First-principles data

Crystal  Symmetry  Case  Functional  Remark  Result  expt.
cubic LaH₂  -  -  r2SCAN meta-GGA  -  near-Fermi-level density of states (DOS, window half-width ≈ 0.2 eV) 0.304 states/eV per atom; Fermi velocity averaged over the Fermi surface 5.336 10⁵ m/s; free-carrier plasma energy averaged over all directions 3.962 eV; direction-averaged ρλ 17.43 10⁻¹⁶ Ω m²  LaH2 (Fm-3m): plasma energy 3.88 eV (film, ellipsometry)
antifluorite Mg₂Sn  -  2 GPa  revPBE  doubtful  near-Fermi-level density of states (DOS, window half-width ≈ 0.2 eV) 0.063 states/eV per atom  -
orthorhombic WMoN₂  Pmm2  -  DFT-LDA  -  near-Fermi-level density of states (DOS, window half-width ≈ 0.2 eV) 0.509 states/eV per atom; Fermi velocity averaged over the Fermi surface 5.599 10⁵ m/s; free-carrier plasma energy averaged over all directions 7.078 eV; direction-averaged ρλ 6.174 10⁻¹⁶ Ω m²  -
tetragonal NbAlC  P4/nmm  -  DFT (PBEsol)  -  near-Fermi-level density of states (DOS, window half-width ≈ 0.2 eV) 0.441 states/eV per atom; free-carrier plasma energy averaged over all directions 5.799 eV; Drude ħω_p (ab-plane component) 6.355 eV; ωp ∥ c 4.484 eV; direction-averaged ρλ 10.10 10⁻¹⁶ Ω m²; basal-plane ρλ 8.577 10⁻¹⁶ Ω m²  -
Pt  -  -  DFT (PBE)  -  near-Fermi-level density of states (DOS, window half-width ≈ 0.2 eV) 1.873 states/eV per atom; Fermi velocity averaged over the Fermi surface 4.070 10⁵ m/s; free-carrier plasma energy averaged over all directions 8.545 eV; direction-averaged ρλ 3.565 10⁻¹⁶ Ω m²  plasma energy 5.15 eV (Drude fit by eye to infrared optical constants)
rock-salt TiN  Fm-3m  -  r2SCAN meta-GGA  -  near-Fermi-level density of states (DOS, window half-width ≈ 0.2 eV) 0.409 states/eV per atom; Fermi velocity averaged over the Fermi surface 7.272 10⁵ m/s; free-carrier plasma energy averaged over all directions 7.840 eV; direction-averaged ρλ 6.065 10⁻¹⁶ Ω m²  plasma energy 7 eV
tetragonal TaRhW₂  P4/mmm  -  DFT (PBEsol)  -  near-Fermi-level density of states (DOS, window half-width ≈ 0.2 eV) 1.018 states/eV per atom; Fermi velocity averaged over the Fermi surface 4.107 10⁵ m/s; free-carrier plasma energy averaged over all directions 6.357 eV; Drude ħω_p (ab-plane component) 6.451 eV; ωp ∥ c 6.165 eV; direction-averaged ρλ 6.478 10⁻¹⁶ Ω m²  -
trigonal TaMoC₂  P3̄m1  -  DFT (PBEsol)  -  near-Fermi-level density of states (DOS, window half-width ≈ 0.2 eV) 0.563 states/eV per atom; Fermi velocity averaged over the Fermi surface 3.936 10⁵ m/s; VRH shear modulus G 205.2 GPa; Hill-averaged Young's modulus 511.4 GPa; C11 542.9 GPa; C12 149.6 GPa  -
tetragonal Hf₂Ge  I4/mcm  9 GPa  r2SCAN+D3(BJ)-ATM  -  near-Fermi-level density of states (DOS, window half-width ≈ 0.2 eV) 0.338 states/eV per atom; free-carrier plasma energy averaged over all directions 3.948 eV; Drude ħω_p (ab-plane component) 3.124 eV; ωp ∥ c 5.220 eV; direction-averaged ρλ 18.14 10⁻¹⁶ Ω m²; basal-plane ρλ 26.58 10⁻¹⁶ Ω m²  -
Hf2TiN3  P-3m1  on the lattice of Hf2TiC3  DFT (PBEsol)  -  near-Fermi-level density of states (DOS, window half-width ≈ 0.2 eV) 0.367 states/eV per atom; free-carrier plasma energy averaged over all directions 6.945 eV; Drude ħω_p (ab-plane component) 7.069 eV; ωp ∥ c 6.691 eV; direction-averaged ρλ 8.005 10⁻¹⁶ Ω m²; basal-plane ρλ 7.437 10⁻¹⁶ Ω m²  -
B2 AlRu  Pm3̄m  -  r2SCAN meta-GGA  -  near-Fermi-level density of states (DOS, window half-width ≈ 0.2 eV) 0.758 states/eV per atom; Fermi velocity averaged over the Fermi surface 5.803 10⁵ m/s; free-carrier plasma energy averaged over all directions 7.947 eV; direction-averaged ρλ 5.659 10⁻¹⁶ Ω m²  -
tetragonal WRuN  P4/nmm  -  vdW-DF  -  near-Fermi-level density of states (DOS, window half-width ≈ 0.2 eV) 0.714 states/eV per atom  -
fluorite-type LuH₂  Fm3̄m  (001) in-plane biaxial strain of +2.25%, no out-of-plane cell relaxation  DFT (PBEsol)  -  near-Fermi-level density of states (DOS, window half-width ≈ 0.2 eV) 0.198 states/eV per atom; Fermi velocity averaged over the Fermi surface 7.080 10⁵ m/s; free-carrier plasma energy averaged over all directions 5.015 eV; Drude ħω_p (ab-plane component) 5.033 eV; ωp ∥ c 4.978 eV; direction-averaged ρλ 14.17 10⁻¹⁶ Ω m²  -
tetragonal NbMo₂  I4/mmm  -  DFT-LDA  -  near-Fermi-level density of states (DOS, window half-width ≈ 0.2 eV) 0.509 states/eV per atom; Fermi velocity averaged over the Fermi surface 7.620 10⁵ m/s; VRH shear modulus G 106.3 GPa; Hill-averaged Young's modulus 280.9 GPa; C11 459.0 GPa; C12 164.9 GPa  -
cubic MgCuBi  F4̄3m  using the MgCuSn cell parameters  DFT (PBEsol)  -  near-Fermi-level density of states (DOS, window half-width ≈ 0.2 eV) 0.167 states/eV per atom; Fermi velocity averaged over the Fermi surface 8.057 10⁵ m/s  -
ScN  Fm-3m  on the lattice of TiN  PW91  -  near-Fermi-level density of states (DOS, window half-width ≈ 0.2 eV) 0.039 states/eV per atom  -